According to WC, intermetallic IrNiCuAl in Pmmm (remark: doubtful: it includes the strain energy of another functional's geometry) has a ΔEf of -0.4 eV per atom.

At the PBEsol level, intermetallic TaNiPt in C2/m (biaxial ε∥ = +3%, (001) plane) shows a volume per atom of 15 Å3/atom.

According to HSE06, HfZrAsP in P-6m2 has an elastic stiffness coefficient c33 of 255.7 GPa, an elastic stiffness coefficient c44 of 133.3 GPa, a Poisson's ratio (Hill) of 0.255, a longitudinal wave speed cL in a polycrystal of 5.555 km/s, a transverse sound velocity vt of the polycrystalline aggregate of 3.186 km/s and an elastic Debye temperature θD of 395.5 K.

According to HSE06+D3, C₄H₁₀N₄O₂ in P2₁/c has a theoretical smallest direct gap of 5.904 eV and a hole conductivity effective mass (directional harmonic mean) of 4.991 m0.

At the MACE-MPA-0 (machine-learned potential) level, intermetallic Nb₁₀W in C2/m shows a lowest ω_opt(Γ) (< 0 if imaginary) of 106.9 cm-1.

According to PET-OMat-S (machine-learned potential), Zr2NiAs2 in P63/mmc has a Voigt–Reuss–Hill shear modulus of 55.69 GPa, a Hill-averaged Young's modulus of 146.0 GPa, an elastic stiffness coefficient c11 of 220.3 GPa, an elastic stiffness coefficient c12 of 109.2 GPa, an elastic stiffness coefficient c13 of 101.1 GPa and an elastic stiffness coefficient c33 of 135.7 GPa.

At the PBEsol level, CaCdPH in P6₃mc (biaxial ε∥ = -2%, (0001) plane) shows an electron band mass of 0.44 m0.

According to r2SCAN+rVV10, lead bismuth oxide (PbBi₂O₄) in C2/m (remark: doubtful: it relaxed to a cell whose proportions differ from the given one's by over 8%) has a ΔEf of -1.2 eV per atom.

According to OFR2, ScPt5Sb in P4/mmm (+1.2% uniaxial strain along [100]) has a theoretical Eg of 0.0 eV.

According to PBEsol, NiMnSb₂O₈ in Cmmm has a ΔEf of -1.4 eV per atom.

According to WC, rock-salt hafnium nitride in Fm-3m has a theoretical Eg of 0.0 eV. As measured, it has a band gap of 0 eV (a metal, no gap).

At the MACE-MPA-0 (machine-learned potential) level, AgGe₂Te₃ in C2/m (Immm-ordered) shows a volume per atom of 26 Å3/atom.

According to r2SCAN, intermetallic Ag₇Ga₂ in P-3m1 (+2% axial strain in the [0001] direction) has a strain averaged over the two transverse directions of -0.641 %.

At the rVV10 level, krypton in Fm-3m (P = 6 GPa) (remark: doubtful) shows a hole conductivity effective mass (directional harmonic mean) of 0.966 m0.

According to r2SCAN, yttrium tungsten arsenide (YWAs₃) in P2₁/m (biaxial ε∥ = -0.5%, (001) plane) has a theoretical Eg of 0.0 eV.

According to HSE06, yttrium tin telluride (Y₄SnTe₄) in C2/m has a theoretical Eg of 0.0 eV.

At the PBEsol level, hexagonal Al₄SiC₄ (P = 1.5 GPa) shows a volume per atom of 11 Å3/atom. When Al4SiC4 (P63mc) at ambient pressure is measured, the volume is 11.20 Å³/atom (298 K, diffraction).

At the MVS level, palladium indium fluoride (PdIn₂F₅) in P4/mmm (biaxial ε∥ = +2%, (001) plane) shows a D(E) averaged from about 0.2 eV below to about 0.2 eV above EF of 0.107 states/eV per atom.

At the MS0 level, sodium scandium ruthenium oxide (Na₂ScRuO₆) in Fm-3m shows a ΔEf of -1.8 eV per atom.

At the PBEsol level, beryllium zinc selenide (BeZn₆Se₇) in R3m shows an elastic Debye temperature θD of 288.1 K.

According to PBEsol, Cu₂HgTiSeTe₃ in Cm has a volume per atom of 27 Å3/atom.

At the SevenNet-0 (machine-learned potential) level, Na3AuTe2 in I4132 shows a B0 of 13 GPa.

According to LDA, C18H16O4S2 in P21/c (at 2 GPa) has an electron band mass of 6.48 m0.

According to LDA, VH4 in C2/c (on the lattice of SnH4) has a magnetic moment per atom of 0.2 Bohr magnetons per atom.